DFT results

## cubic BaI2 (barium diiodide) (space group Fm-3m)
PBE results
ν_VRH: 0.343
polycrystalline longitudinal sound velocity: 2.510 km/s
transverse elastic wave velocity in the polycrystal: 1.226 km/s
Debye temperature derived from elastic moduli: 112.4 K

## Li5Fe7O12 (space group C2)
r2SCAN results
net magnetic moment μ: 0.54 μ_B/atom

## monoclinic Ir2Pd2Si3Ge (space group Pm)
LDA results
remark: doubtful: it includes the strain energy of another functional's geometry
formation energy per atom: -0.62 eV atom⁻¹

## CoNiCu (space group Cm), -1% uniaxial strain along [010]
PBEsol results
net magnetic moment μ: 0.71 μ_B/atom

## HfZrO4 (space group I-4m2)
r2SCAN+D3(BJ)-ATM results
total (electronic + ionic) dielectric constant: 13.7
experiment: Hf0.5Zr0.5O2 (alloy): static permittivity = 61 (10 nm film, 1 kHz, zero bias, oxygen-deficient (0.1 s ozone dose), mixed orthorhombic/tetragonal, small-signal capacitance)

## zinc-blende AlP (space group F-43m), +2% biaxial strain in the (001) plane, other dimensions held
PBE+D3 results
computed smallest valence-to-conduction band gap at the same k-point: 2.865 eV
experiment: unstrained AlP (zincblende, F-43m): smallest direct gap = 3.63 eV (at zone centre, extrapolated to 0 K)

## orthorhombic Al2O3 (aluminum(III) oxide) (space group Pna2_1)
PBE results
length of lattice vector a: 4.885 angstrom
b lattice parameter: 8.397 angstrom
c: 9.029 angstrom
theoretical density: 3.658 g/cm³
average distance from each atom to its closest neighbor: 1.814 angstrom
shortest interatomic distance involving Al: 1.758 angstrom
experiment: a = 4.834, b = 8.31, c = 8.935 Å (diffraction, on the paper's own axes), density = 3.72 g/cm³ (κ)

## trigonal AgCu2 (space group P-3m1)
vdW-DF-cx results
average DOS within approximately ±0.2 eV of the Fermi level: 0.280 states/eV per atom
Fermi velocity averaged over the Fermi surface: 11.61 10⁵ m/s